Simulation summary

CoFe [No. 227]; DFT (PBEsol); formation enthalpy 0.08 eV/atom
Zn2SiGeN4 [No. 7]; MACE-MPA-0 (machine-learned potential); formation enthalpy -0.55 eV/atom
Fe7Co5Ni2 [P2/m]; PET-OMat-S (machine-learned potential); atomic volume 11.5 Å³ per atom
Pb2ZnO3 [No. 12], on the lattice of Sn2ZnO3; PBEsol+D3(BJ); conduction-band effective mass 0.35 m0
SnReS3Se [No. 156]; PBE+D3(BJ); a 3.438 Å; lattice parameter c 11.84 Å; ρ_calc 6.576 g/cm³; average nearest-neighbor distance ⟨dNN⟩ 2.519 Å; shortest bond length from Sn to its first coordination sphere 2.566 Å; maximum first-shell bond length around tin 2.695 Å
MoP [No. 187], +3.38% shear strain between [1-100] and [11-20]; revPBE (remark: without LO-TO splitting); highest optical phonon frequency at Γ 397 cm⁻¹ [lab value: unstrained MoP (P-6m2): highest zone-centre phonon 409 cm⁻¹ (single crystal, Raman at room temperature)]
BaTaO3 [No. 221], +1.5% biaxial strain in the (111) plane; DFT (PBE); density of states N(E) averaged over approximately EF ± 0.2 eV 0.249 states/eV per atom; strain energy 4.930 meV atom⁻¹; half-trace of the in-plane stress tensor (compression negative) 4.005 GPa
TeCl2 [P42/mnm]; GLLB-SC; conduction-band effective mass 0.76 m0
MgSn2O3 [No. 11], +2.4% uniaxial strain along [010]; PBE+D3(BJ); a 5.964 Å; lattice parameter b 4.092 Å; lattice parameter c 8.491 Å; ρ_calc 5.007 g/cm³; average nearest-neighbor distance ⟨dNN⟩ 2.080 Å; shortest bond length from Mg to its first coordination sphere 1.980 Å
Zr2CN [No. 166], +1% biaxial strain in the (0001) plane; SevenNet-0 (machine-learned potential); strain energy 3.118 meV atom⁻¹; half-trace of the in-plane stress tensor (compression negative) 3.880 GPa
AgAlPt3O8 [No. 160], -2% biaxial strain in the (0001) plane; DFT (PBEsol); atomic volume 11.5 Å³ per atom
InGa7Se7S [No. 156], +0.75% shear strain between [1-100] and [0001]; DFT-LDA; hole effective mass (harmonic mean over directions) 0.240 m0